Simulation summary

r2SCAN gives Nb3Re2N4 in P63/mmc a volume per atom of 11 Å^3/atom.
r²SCAN+U predicts that HgNpO<sub>4</sub> in Cmmm has a volume per atom of 16 Å^3/atom.
r2SCAN predicts that Sc<sub>2</sub>NiAs<sub>2</sub> in P6<sub>3</sub>mc (NM calculation) has a volume per atom of 18 Å^3/atom.
r2SCAN gives SiSeS in C2/m a volume per atom of 29 Å^3/atom.
r²SCAN+rVV10 predicts that CsKAl<sub>2</sub>O<sub>4</sub> in Pbca has a volume per atom of 15 Å^3/atom.
r²SCAN+rVV10 predicts that BaPdF<sub>4</sub> in I4/mcm has a volume per atom of 17 Å^3/atom.
r²SCAN+rVV10 predicts that W<sub>3</sub>MoTe<sub>2</sub>Se<sub>6</sub> in R3m has a volume per atom of 22 Å^3/atom.
HSE06 predicts that Sr2LuTaN4 in P2/c has a volume per atom of 14 Å^3/atom.
r2SCAN predicts that Y<sub>3</sub>InC<sub>2</sub> in Pmmn has a volume per atom of 21 Å^3/atom.
r²SCAN+U gives Ga<sub>2</sub>O<sub>3</sub> in Immm a volume per atom of 10 Å^3/atom. In the lab, Ga2O3 (C2/m) shows a volume of 10.44 Å³/atom (273 K, diffraction).
r2SCAN gives ordered Mg<sub>0.25</sub>Zn<sub>0.75</sub>O in Pmc2<sub>1</sub> a volume per atom of 12 Å^3/atom.
HSE06 gives K<sub>2</sub>B<sub>2</sub>S<sub>5</sub> in Pbcn a volume per atom of 33 Å^3/atom.
HSE06 gives Zn<sub>2</sub>Si<sub>7</sub>P<sub>2</sub>S in P-4m2 a volume per atom of 20 Å^3/atom.
r²SCAN+U gives CoO<sub>2</sub> in Pnnm a volume per atom of 8 Å^3/atom. Experiment gives CoO2 (Cm) a volume of 10.12 Å³/atom (diffraction).
r2SCAN predicts that Sr<sub>2</sub>AgInP<sub>2</sub>H<sub>2</sub> in P-4m2 has a volume per atom of 20 Å^3/atom.
r2SCAN predicts that RbH in P6<sub>3</sub>/mmc has a volume per atom of 27 Å^3/atom. In the lab, RbH (Fm-3m) shows a volume of 27.35 Å³/atom (298 K, diffraction).
r²SCAN+rVV10 gives CsGaBi2Sb2 in Pnma a volume per atom of 36 Å^3/atom.
r2SCAN predicts that Re<sub>8</sub>CuAl<sub>5</sub> in P4/nmm has a volume per atom of 14 Å^3/atom.
HSE06 gives InAlO<sub>3</sub> in P6<sub>3</sub>/mmc a volume per atom of 11 Å^3/atom.
r²SCAN+rVV10 predicts that SnSiSe4 in I-42m has a volume per atom of 27 Å^3/atom.
r2SCAN predicts that Cr<sub>3</sub>Co<sub>2</sub>CP in Fd-3m has a volume per atom of 10 Å^3/atom.
r²SCAN+rVV10 gives LuMg2S3 in P-3m1 a volume per atom of 18 Å^3/atom.
r2SCAN predicts that ordered Mg<sub>0.25</sub>Zn<sub>0.75</sub>Au in R-3m has a volume per atom of 16 Å^3/atom.
r2SCAN predicts that CoNi<sub>4</sub>Be<sub>8</sub> in C2/m has a volume per atom of 8 Å^3/atom.